DFT results

Measurements on MgSiO3 (P21/c) find a density of 3.19 g/cm³ (clinoenstatite). Within r²SCAN, clinoenstatite (MgSiO3) (P21/c, no. 14) is found to have a ρ of 3.21 g/cm³, an energy relative to the most stable decomposition products of -7 meV/atom and a cohesive energy Ec of 6.05 eV atom⁻¹.

Within r²SCAN, NaCaAuHgAs2 (P21/m) is found to have a volume per atom of 23.4 Å^3/atom.

In the lab, WMnO4 (wolframite, monoclinic P2/c) shows an ordered moment of 4.5 μB (for Mn, 9 K, neutron diffraction). Within BEEF-vdW, WMnO4 (Cm, no. 8) is found to have a highest magnetic moment on any atom of 3.95 Bohr magnetons, a magnetic polarization J of 0.00 T and a lowest energy among non-FM spin configurations, referenced to FM of -34 meV per magnetic atom.

Within r²SCAN, InNiCr2 (F-43m, no. 216) is found to have a net spin moment of 0.20 Bohr magnetons per atom.

Within r²SCAN, VAg3S4 (P-43m, no. 215) is found to have a calculated smallest direct gap of 1.05 eV.

ScLi3P2 (P-3m1, no. 164) was studied in r²SCAN, where its formation energy equals -1.07 eV atom⁻¹.

PdCo2Y2 (I4/mmm, no. 139) was studied in PBEsol, where its volume per atom equals 18.4 Å^3/atom.

Within r²SCAN, Ru2VB (P63/mmc, no. 194) is found to have a ρ of 9.07 g/cm³, an energy relative to the most stable decomposition products of 320 meV/atom, a cohesive energy Ec of 6.00 eV atom⁻¹ and a D(EF) of 0.56 per eV per atom.

SnIr5RuScB(010) surface (Imm2, no. 44) was studied in r²SCAN, where its specific surface energy equals 2.36 J/m^2.

Within r²SCAN, Sn5In2V3 (C2/m, no. 12) (remark: the magnetic order is undecided) is found to have a highest magnetic moment on any atom of 1.71 Bohr magnetons, a magnetic polarization J of 0.05 T, a modulus of the electron spin polarization P(EF) of 7 % and a lowest energy among non-FM spin configurations, referenced to FM of -68 meV per magnetic atom.

Within r²SCAN+rVV10, MnMoSb2 (Pmc21, no. 26) is found to have a ρ of 8.33 g/cm³, an energy relative to the most stable decomposition products of 112 meV/atom, a cohesive energy Ec of 3.78 eV atom⁻¹ and a D(EF) of 0.32 per eV per atom.

GaIn3Fe3MnO12 (P63/mmc, no. 194) was studied in r²SCAN+U, where its spin-spiral energy gain over the lowest collinear state equals 12.3 meV per magnetic atom, its turn angle per unit length of the magnetic spiral equals 363 ° per nm, its spin-spiral period equals 10 Å and its canting angle from collinear alignment of the spin spiral's closest spins that rotate relative to each other equals 61 degrees.

CaLaMnC2 (Pnma) was studied in r²SCAN, where its shear modulus G equals 43 GPa and its modulus of elasticity in tension equals 108 GPa.

Within r²SCAN, Ag5Ge (P4/mmm, no. 123) (spin-restricted) is found to have a formation energy of 0.10 eV atom⁻¹.

Within r²SCAN, the (0001) surface of Nb15Al3Sn2 (R-3) is found to have a specific surface energy of 1.99 J/m^2.

Within HSE06, BeB2O4 (R-3, no. 148) is found to have a calculated energy gap of 9.61 eV.

Zr3PbO2 (P-4m2, no. 115) was studied in r²SCAN+rVV10, where its ρ equals 8.32 g/cm³, its energy relative to the most stable decomposition products equals 121 meV/atom, its cohesive energy Ec equals 6.45 eV atom⁻¹ and its D(EF) equals 0.23 per eV per atom.

Ga2Fe3Ge (P6/mmm, no. 191) was studied in r²SCAN, where its formation energy equals -0.10 eV atom⁻¹.

Zr9C (Cmcm, no. 63) was studied in r²SCAN, where its net spin moment equals 0.00 Bohr magnetons per atom.

Within PBEsol+DMFT at 600 K with a fixed double counting, paramagnetic, VNbSe6 (P21/m, no. 11) (double counting: fixed, bands: pbesol, kelvin: 600) is found to have a calculated paramagnetic-phase band gap from dynamical mean-field theory of 0.0 eV, a DMFT mass enhancement 1/Z of 1.19, a Sommerfeld parameter γ per f.u. in dynamical mean-field theory (DMFT) of 8.2 mJ/(mol K²), a maximum single-axis long-lived local moment of the paramagnetic phase from DMFT of 0.41 Bohr magnetons and a largest DMFT instantaneous on-site magnetic moment (z component) of 1.87 Bohr magnetons.

Within r²SCAN, Ca10Cs5Br2Cl2F21 (C2, no. 5) is found to have a formation energy of -3.71 eV atom⁻¹.

Within r²SCAN, BeRhLi4H4 (P4mm, no. 99) is found to have a net spin moment of 0.00 Bohr magnetons per atom.

Within r²SCAN, PdVSe2 (C2/m) is found to have a net spin moment of 0.00 Bohr magnetons per atom.

FeB3O6 (P63/mmc, no. 194) was studied in r²SCAN+U, where its highest magnetic moment on any atom equals 4.07 Bohr magnetons, its magnetic polarization J equals 0.00 T and its lowest energy among non-FM spin configurations, referenced to FM equals -9 meV per magnetic atom.

Within r²SCAN, Ru2Ba3P4 (Immm, no. 71) is found to have a formation energy of -1.03 eV atom⁻¹.

Mn4TaTi (P63mc, no. 186) was studied in r²SCAN, where its ρ equals 8.87 g/cm³, its energy relative to the most stable decomposition products equals 26 meV/atom, its cohesive energy Ec equals 4.34 eV atom⁻¹ and its D(EF) equals 0.72 per eV per atom.

Within r²SCAN+U, Cu5MgCo12O24 (I-4m2) is found to have a B0 of 208 GPa.

Within HSE06, Re2La2O7 (Fd-3m, no. 227) is found to have a calculated energy gap of 2.47 eV.

Within r²SCAN, Pd2CoGe (I4/mmm) is found to have a volume per atom of 13.9 Å^3/atom.

WBO4 (I41/a, no. 88) was studied in r²SCAN+U, where its formation energy equals -2.13 eV atom⁻¹.

Within r²SCAN, Ti2NaKTe4(10-12) surface (P-3m1, no. 164) is found to have a specific surface energy of 0.29 J/m^2.

Cr6Co3NiSi2C2 (Pmm2) was studied in r²SCAN, where its net spin moment equals 0.34 Bohr magnetons per atom.